Calculated properties

Task: estimate the PBE+D3(BJ) result for Ga2SiTe in P3m1.
Answer: a 4.150 Å, lattice constant c 6.927 Å, mass density 4.744 g/cm3, ⟨dNN⟩ 2.493 Å, minimum first-shell distance around Te 2.728 Å and longest Te–neighbour distance in the first coordination sphere 2.859 Å

Q: What does PBEsol give for CoV2O6 in C2/m?
A: The net spin moment is 0.3 μB/atom.
Experiment gives it a saturation moment per atom of 0.5 μB (powder, in a saturating field, 2 K, SQUID-VSM).

Q: What does LDA give for a 2D slab of Si3C5 (biaxially strained in plane by -0.8%)?
A: The computed minimum direct band gap is 1.076 eV.

Task: estimate the PBEsol result for trigonal NiCoRuGe6 in P3m1 (in the RuCoNiSi6 lattice).
Answer: density of states within about 0.2 eV of the Fermi energy 0.343 states/eV per atom

Task: estimate the PBEsol result for orthorhombic ordered W0.75Mo0.25O3 in Pmm2 (under uniaxial strain of +3% in the [010] direction).
Answer: longest O–neighbour distance in the first coordination sphere 1.906 Å and mean strain normal to the load axis -1.091 %

Task: estimate the PET-OMAD-S+D3(BJ) (machine-learned potential) result for cubic BaCl2 in Fm-3m.
Answer: bulk modulus B0 36 GPa
Experiment gives BaCl2 (Pnma) a bulk modulus of 47.2 GPa.

Q: What does LDA give for NiSi2 in Fm-3m?
A: The volume is 13 Å3/atom.
Experiment gives it a volume of 13.17 Å³/atom (diffraction).

Q: What does r2SCAN give for BaSnZr2O6 in Pmm2 (-1% biaxial strain in the (001) plane)?
A: The longest O–neighbour distance in the first coordination sphere is 2.364 Å.

Q: What does PBE give for tetragonal vanadium disilicide in I4/mmm (remark: doubtful: differences from other cells or methods may come from unequal k-meshes, smearings or other settings; without LO-TO splitting)?
A: The highest phonon wavenumber at q = 0 (without LO–TO splitting) is 389 cm⁻¹.

Q: What does PET-OMat-S (machine-learned potential) give for a 2D slab of TiSSe?
A: The lowest optical-branch frequency at the BZ center (negative for an imaginary mode) is 74.84 cm⁻¹.

Task: estimate the PBE result for monoclinic AuAsP2O7 in C2.
Answer: mh* (harmonic average over directions) 2.288 m0

Q: What does PET-OMat-S+D3(BJ) (machine-learned potential) give for tetragonal LiCs2SbCl6 in I4/mmm?
A: The volume is 29 Å3/atom.

Q: What does EAM (force field) give for orthorhombic Ni2PdPt3Co2 in Pmm2 (-1% equibiaxial strain in (100))?
A: The volume is 13 Å3/atom.

Q: What does PBE give for trigonal CuScO2 in P3m1 (remark: without LO-TO splitting)?
A: The highest phonon wavenumber at q = 0 (without LO–TO splitting) is 586 cm⁻¹.

Task: estimate the WC+SOC result for CuSbOSe in R3m (remark: doubtful: the gap is so narrow that the bands may be crossed or inverted).
Answer: computed minimum direct band gap 0.923 eV

Task: estimate the PBE result for trigonal NaAgClBr in P3m1 (remark: doubtful).
Answer: mh* (harmonic average over directions) 1.085 m0